Calculations on Hf29Sn18 (R32) (no spin) with r2SCAN meta-GGA yield a V/N of 22.1 Å³ per atom. Calculations on the neutral O vacancy in TiHfMnLaO₆ (P2/c) (in the oxygen-rich limit) with r2SCAN meta-GGA yield a formation enthalpy of 6.21 eV. With r2SCAN meta-GGA, we obtain for V₃InO₈ (P2₁/m) a formation energy per atom of -2.30 eV atom⁻¹. Calculations on InSi23 (Pm-3n) with r2SCAN meta-GGA yield a formation energy per atom of 0.12 eV atom⁻¹. With HSE06 hybrid DFT, we obtain for RbLiCuAlSnS5 (P2221) a V/N of 22.7 Å³ per atom. Calculations on the (0001) surface plane of Mo₂O₃ (R3̄c) with r2SCAN+U yield a surface energy per unit area of 1.52 J/m^2. With DD-r2SCANH with spin-orbit coupling, we obtain for LiInSe2 (Pna21) a calculated E_gap of 3.09 eV. Experimentally, it has a band gap of 2.85 eV. With HSE06 hybrid DFT, we obtain for TlZn2RhSe4 (P3m1) a magnetic moment of 0.00 μB/atom. With HSE06 hybrid DFT, we obtain for Ga3AlO6 (R3) a calculated Eg^dir of 5.45 eV. Measurements on Al0.5Ga1.5O3 (alloy, monoclinic beta, C2/m) find a band gap of 5.15 eV (film, XPS energy loss onset). Calculations on Hf₁₅Ge₁₆ (Cm) with DFT (PBEsol) yield a magnetic moment of 0.00 μB/atom. With r2SCAN+rVV10, we obtain for Cu₂CsSb (C2/m) a V/N of 29.5 Å³ per atom. With r2SCAN meta-GGA, we obtain for beta-AlAgO₂ a theoretical density of 5.44 g/cm^3, a decomposition energy ΔEd (compound minus competing phases) of 83 meV atom⁻¹ and a cohesive energy of the solid of 5.13 eV atom⁻¹. With r2SCAN meta-GGA, we obtain for the (111̄) surface plane of WLi₄O₅ (P1̄) a surface energy per unit area of 0.72 J/m^2. Calculations on Sr4BiO7 (P21) with r2SCAN+rVV10 yield a theoretical density of 5.82 g/cm^3, a decomposition energy ΔEd (compound minus competing phases) of 49 meV atom⁻¹ and a cohesive energy of the solid of 4.90 eV atom⁻¹. Calculations on CuPt7Sn8Te8 (P1) with r2SCAN+rVV10 yield an incompressibility of 100 GPa. Calculations on the (001) surface plane of Na₁₃K₂ (P4₂/mnm) with r2SCAN meta-GGA yield a WF of 2.60 eV. Calculations on Li₃RbCs₃Te₃ (P4/nmm) with r2SCAN+rVV10 yield an elongation of the equilibrium morphology of 1, a Wulff shape flatness of 2.97, a surface area fraction of the dominant form on the equilibrium crystal shape of 61 %, a weighted surface energy γ̄ (Wulff shape) of 0.17 J/m^2 and a nanoparticle formation energy (size 5 nm) of -1.057 eV atom⁻¹. Calculations on B₇O₂N₅F₂ (P2₁/m) with r2SCAN+rVV10 yield a theoretical density of 2.29 g/cm^3, a decomposition energy ΔEd (compound minus competing phases) of 29 meV atom⁻¹ and a cohesive energy of the solid of 6.62 eV atom⁻¹. With r2SCAN meta-GGA, we obtain for the (101) surface of ScTiCo2Si2 (P21/m) a WF of 3.64 eV. With r2SCAN+U+rVV10, we obtain for MnIn2I4 (I-42m) a formation energy per atom of -0.52 eV atom⁻¹. Calculations on the (11-212) surface of SrO (P63/mmc) with r2SCAN meta-GGA (remark: on (1 1 −2 12), C next to Sr, H to O) yield a r2SCAN energy of CH₄ fragments coadsorbed on neighboring sites of -0.06 eV. With HSE06 hybrid DFT, we obtain for CrY₂O₆ (P4₂/nnm) a calculated Eg^dir of 3.79 eV. With HSE06 hybrid DFT, we obtain for Cu2MgSiSe4 (I-42m) a Nv*K* for holes (HSE06) of 1.0, a smallest principal hole effective mass (HSE06) of 0.78 m_0, a HSE06 hole effective mass along the heaviest direction of 0.97 m_0, a minimum same-k energy spacing between the topmost valence band and the next near the valence band maximum in HSE06 of 0.05 eV, an assured p-type complexity factor at the HSE06 level of 1.0 and an assured HSE06 hole DOS effective mass of 0.82 m_0. With r2SCAN+rVV10, we obtain for B₂SO₆ (P2₁/c) a V/N of 10.8 Å³ per atom.